{"formula": "Sn4GeSi3", "sg": "Pmm2", "case": "under biaxial strain of -1.2% in the (010) plane", "xc": "GFN1-xTB (tight binding)", "volume [Å³ per atom]": 27.1}
{"formula": "V3Ta2C5", "sg": "P-6m2", "xc": "vdW-DF-cx", "density of states within about 0.2 eV of the Fermi level [states/eV per atom]": 0.958}
{"formula": "TiZrSe4", "sg": "Cmmm", "xc": "MACE-MPA-0 (machine-learned potential)", "volume [Å³ per atom]": 25.3, "experimental value": "TiZrSe4 (P2/m): volume 23.13 Å³/atom (diffraction)"}
{"formula": "CsCl-type ZnY", "xc": "GGA-PBEsol", "density of states within about 0.2 eV of the Fermi level [states/eV per atom]": 1.142, "mean Fermi velocity [10⁵ m/s]": 2.914}
{"formula": "rhombohedral Sb", "sg": "R-3m", "case": "biaxially strained by -3% in the (10-10) plane, cell otherwise fixed", "xc": "GGA-PBE", "energy relative to the unstrained cell [meV/atom]": 16.36, "mean in-plane stress, positive in tension [GPa]": -2.979}
{"formula": "monoclinic CoSb2", "sg": "P21/c", "xc": "r²SCAN", "density of states within about 0.4 eV of the Fermi level [states/eV per atom]": 0.221}
{"formula": "SnMo3S4Se4", "sg": "Pmm2", "case": "biaxially strained by -2.25% in the (010) plane, cell otherwise fixed", "xc": "PBE+D3(BJ)", "density of states within about 0.4 eV of the Fermi level [states/eV per atom]": 0.246, "mean in-plane stress, positive in tension [GPa]": -4.124}
{"formula": "AlTaTi2C2", "sg": "P6_3/mmc", "case": "under biaxial strain of -2.4% in the (0001) plane", "xc": "GGA-PBEsol", "density of states within about 0.4 eV of the Fermi level [states/eV per atom]": 0.351, "energy relative to the unstrained cell [meV/atom]": 18.79, "mean in-plane stress, positive in tension [GPa]": -10.28}